compound & symmetry & case & functional & remark & result & observed \\
\hline
Hf3CuC & Cmcm & (110) surface, 9.5 Å film & r2SCAN & - & average nearest-neighbor distance ⟨dNN⟩ 2.290 Å; film thickness (nucleus to nucleus) 8.375 Å; smallest interatomic separation 2.085 Å & - \\
Zr2MoGe2 & P4/mbm, #127 & - & PET-OMat-S (machine-learned potential) & - & ΔEf -0.7 eV per atom & - \\
YVO4 & I41/amd, #141 & aluminum substituting for vanadium (Al_V), 1 of 6 replaced & r²SCAN+rVV10 & - & substitution energy 4.9 eV & - \\
TaPt & Pmma, #51 & - & PBEsol & - & frequency of the lowest Γ-point optical mode (negative values denote imaginary frequencies) 49.85 1/cm & - \\
PdTe5 & P2/m, #10 & (100) surface, 10.2 Å slab & r2SCAN & - & surface formation energy 0.3 J m⁻² & - \\
Li3ClI2 & Imm2, #44 & neutral vacancy on the iodine sublattice (V_I), supercell size: 30 atoms, reference: pure elements & AM05 & doubtful: it includes the strain energy of another functional's geometry & formation energy 3.5 eV & - \\
HfZrMo & I4mm, #107 & - & HSEsol & - & theoretical Eg 0.0 eV & - \\
stannite-type Cu2ZnSiTe4 & - & platinum substituting for zinc (Pt_Zn), 1 of 4 replaced & HSE06 & - & theoretical largest spacing between adjacent energy levels near the Fermi level 0.516 eV; theoretical electronic gap between occupied and empty levels 0.000 eV & undoped Cu2ZnSiTe4 (stannite, I-42m): band gap 1.47 eV (300 K, direct) \\
Mg2GaAl2InO8 & Cm, #8 & - & RS-DDH & - & threshold energy for strong absorption (10 per micrometer) 6.512 eV; optical reflectivity at a wavelength of 589 nm 6.763 %; real refractive index (589 nm) 1.703; imaginary refractive index (589 nm) 0.000; real refractive index (193 nm) 1.950; imaginary refractive index (193 nm) 0.140 & - \\
Si2Te3 & P-31m, #162 & atomically thin sheet, number of layers: 1 & LDA & - & theoretical Eg 0.0 eV & bulk Si2Te3 (hexagonal, P-31c): band gap 1.89 eV \\
Pd3NiZn2 & Cmmm, #65 & - & HISS & - & density of states within about 0.4 eV of the Fermi energy 0.214 states/eV per atom; spin polarization near the Fermi level -0.02 %; max. atomic spin moment ms 1.008 μ_B & - \\
BaSr4Zn & P4/mmm, #123 & indium substituting for zinc (In_Zn), 1 of 4 replaced & r2SCAN & doubtful & substitution energy -0.8 eV & - \\
SnGe5C2 & P1, #1 & neutral vacancy on the tin sublattice (V_Sn), supercell size: 32 atoms, reference: pure elements & HSE06 & doubtful: it includes the strain energy of another functional's geometry & formation energy 3.1 eV & - \\
ScNi2Sb & Fm-3m, #225 & (110) surface, 6.5 Å slab & PBEsol & - & average nearest-neighbor distance ⟨dNN⟩ 2.604 Å; film thickness (nucleus to nucleus) 4.500 Å; smallest interatomic separation 2.545 Å & - \\
SbSeO & C2, #5 & atomically thin sheet, 4-layer slab & r²SCAN+D3(BJ) & - & theoretical lowest direct band-gap energy E_dir 1.582 eV & - \\
wurtzite-stannite MgCu2SiS4 & - & palladium substituting for copper (Pd_Cu), 1 of 8 replaced & DD-PBE0 & - & theoretical largest spacing between adjacent energy levels near the Fermi level 1.517 eV; theoretical electronic gap between occupied and empty levels 1.409 eV; total magnetic moment per cell 1 μ_B; max. atomic spin moment ms 0.524 μ_B & undoped MgCu2SiS4 (Pmn21): band gap 3.2 eV (powder, UV/Vis/NIR diffuse reflectance) \\
pyrite-type IrO2 & - & nitrogen substituting for oxygen (N_O), 1 of 16 replaced & SevenNet-l3i5 (machine-learned potential) & - & substitution energy 2.5 eV & - \\
NiSn & P63/mmc, #194 & - & r2SCAN & - & unit cell dimension a 3.946 Å; c-axis lattice parameter 5.043 Å; ρ 8.666 g/cc; average nearest-neighbor distance ⟨dNN⟩ 2.562 Å; smallest interatomic separation 2.521 Å & a = 4.048, c = 5.123 Å (NiAs type) \\
MoP & I41md, #109 & - & PBEsol & - & density of states within about 0.2 eV of the Fermi energy 0.594 states/eV per atom; mean Fermi velocity ⟨vF⟩ 4.074 10⁵ m/s & - \\
In5P3Sb2 & C2, #5 & neutral phosphorus-on-antimony antisite defect (P_Sb), simulation box of 40 atoms & r2SCAN & - & theoretical largest spacing between adjacent energy levels near the Fermi level 0.434 eV; theoretical electronic gap between occupied and empty levels 0.434 eV & - \\
BaZnCr2O8 & R-3, #148 & neutral zinc-on-chromium antisite defect (Zn_Cr), supercell size: 36 atoms, reference: pure elements & r²SCAN+rVV10 & doubtful & formation energy 9.4 eV & - \\
CaPt2Zn & C2/m, #12 & - & r2SCAN & - & density of states within about 0.4 eV of the Fermi energy 0.347 states/eV per atom & - \\
BaMg2AuAg & I4mm, #107 & strontium substituting for barium (Sr_Ba), 1 of 5 replaced & PET-MAD-S 1.6 (machine-learned potential) & - & substitution energy 0.0 eV & - \\
Ba2Cd & I4/mmm, #139 & - & PBEsol & - & ΔEf -0.2 eV per atom & - \\
Mn2Rh3Ge & Cmmm, #65 & (010) surface, 12.8 Å slab & r2SCAN & - & density of states within about 0.2 eV of the Fermi energy 0.437 states/eV per atom; spin polarization near the Fermi level 34.11 %; max. atomic spin moment ms 4.237 μ_B & - \\
cubic CdO2 & Pa-3, #205 & neutral vacancy on the cadmium sublattice (V_Cd), simulation box of 24 atoms & PBEsol & doubtful: the moment doesn't fit the electron count, so bands are partly filled on this k-mesh & total magnetic moment per cell 1.482 μ_B; max. atomic spin moment ms 0.085 μ_B & - \\
Y2AgNi3Ge4 & C222 & Zn substituting for Ge (site 2 of 3), 1 in 12 & PET-OMat-S (machine-learned potential) & - & substitution energy 0.4 eV & - \\
NiCuSn6 & R-3, #148 & (11-20) surface, 9.3 Å slab & r2SCAN & - & surface formation energy 0.6 J m⁻² & - \\
enargite-type Cu3SbS4 & - & germanium substituting for antimony (Ge_Sb), 1 of 4 replaced & HSE06 & - & density of states within about 0.4 eV of the Fermi energy 0.214 states/eV per atom & - \\
La3FeC3 & Cmcm, #63 & (100) surface, 8.6 Å slab & r2SCAN & doubtful & workfunction 2.6 eV & - \\
ScSb3Se6 & P1 & neutral Se-on-Sb antisite (site 2 of 3), 30-atom cell, from the pure elements & HSE06+D3(BJ) & doubtful: it includes the strain energy of another functional's geometry & formation energy 1.8 eV & - \\
AgAuGa2Se4 & I-4 & - & r²SCAN+rVV10 & - & theoretical largest spacing between adjacent energy levels near the Fermi level 0.248 eV; theoretical electronic gap between occupied and empty levels 0.248 eV & - \\